First-principles data

G0W0 with spin-orbit coupling gives As2Cd2Sr [P-3m1, trigonal] a computed energy band gap of 0.90 eV.
r²SCAN+U gives alpha-sodium ferrite a volume of 10.6 Å³/atom. Experimentally, NaFeO2 (Pna21) has a volume of 13.60 Å³/atom (diffraction).
r²SCAN+U+rVV10 predicts that AlCuF5 [C2/c, monoclinic] has a volume of 11.0 Å³/atom.
r²SCAN+DMFT at 600 K with a fixed double counting gives Ba2CrKNbO9Re [P3m1, trigonal] (double counting: fixed, bands: r2scan, kelvin: 600) a resistivity change with the assumed scattering rate scaled by 0.1 of 31 % and a paramagnetic-state electron thermal conductivity at 600 K from dynamical mean-field theory of 4.2 W m-1 K-1.
r²SCAN gives rhombohedral tin telluride a volume of 32.9 Å³/atom. Measurements on SnTe (Fm-3m) find a volume of 31.55 Å³/atom (diffraction).
HSEsol gives Be2TeSe [P-4m2] a volume of 19.3 Å³/atom.
r²SCAN predicts that Al3Ca3Si5Sr [P3m1, trigonal] has a shear elastic modulus of 40 GPa and an E of 97 GPa.
r²SCAN+rVV10 predicts that the (10-2) surface of ZnN2O2F4 [P21/c] has a surface energy γ of 0.29 J m-2.